First-principles data

## cubic NbW(111) [Fd-3m], 7.4 Å thick
PBEsol+SOC results
vacuum work function: 3.54 eV

## triclinic Ba$_{2}$Ru$_{7}$O$_{18}$ [P-1], Ge on the O site (GeO) (site 3 of 9), 1/18 substitution
GGA-PBEsol results
density of states within about 0.4 eV of the Fermi energy: 0.586 states/eV per atom

## rhombohedral Co$_{2}$AgAl$_{4}$(11-20) [R-3m], 5.6 Å thick
MS0 results
magnetic moment: 0.36 μB per atom

## monoclinic lutetium pyrosilicate [P2$_{1}$/m]
HISS results
calculated widest DOS gap near the Fermi level E$_{F}$: 7.831 eV
calculated highest occupied to lowest unoccupied eigenvalue gap: 7.831 eV
experimental value: Lu2Si2O7 (C2/m): optical gap 7.15 eV (10 K, exciton peak in synchrotron VUV luminescence excitation)

## cubic ordered LuSe$_{0.75}$S$_{0.25}$ [Pm-3m], neutral antisite S on the Se sublattice (SSe), 32-atom host supercell, chemical potentials taken from the elemental phases
r²SCAN results
formation energy E$_{f}$: -0.78 eV

## MnP-type tungsten phosphide(010), 6.5 Å thick
GGA-PBEsol results
vacuum work function: 4.58 eV

## tetragonal Co$_{4}$Zn [I4/m]
r²SCAN results
magnetic moment: 1.39 μB per atom

## Rb2PtH6 [Fm-3m], Cs substituting for Rb, 1 in 16
DFT-LDA results
remark: doubtful: it includes the strain energy of another functional's geometry
substitutional energy: 0.06 eV

## monoclinic CaScCuSe$_{3}$ [P2$_{1}$/m]
GGA-PBEsol results
E$_{f}$: -1.45 eV/atom

## Cd4S2SeTe [Amm2], neutral S-on-Te antisite, 32-atom cell, from the pure elements
GGA-PBEsol results
formation energy E$_{f}$: -0.66 eV

## triclinic Sc$_{2}$Zr$_{3}$Co$_{2}$ [P-1]
HSE results
calculated VBM–CBM gap: 0.00 eV

## Rh2CuAl8 [C2/m], (010) surface, 20.4 Å film
r²SCAN results
density of states within about 0.2 eV of the Fermi energy: 0.321 states/eV per atom

## monoclinic TaMo$_{10}$ [C2/m], neutral Mo-site vacancy (VMo) (site 4 of 5), supercell of 33 atoms
SG4 results
density of states within about 0.4 eV of the Fermi energy: 0.645 states/eV per atom

## rhombohedral Ta$_{2}$VC$_{2}$(11-20) [R-3m], 9.2 Å thick
PET-OMAD-S (machine-learned potential) results
surface formation energy: 3.50 J/m2

## hexagonal AcAt$_{3}$(0001) [P6$_{3}$/m], 4.9 Å thick
r²SCAN results
surface formation energy: 0.10 J/m2

## orthorhombic vanadyl difluoride [Imm2]
BEEF-vdW results
atomic volume: 13.2 Å3/atom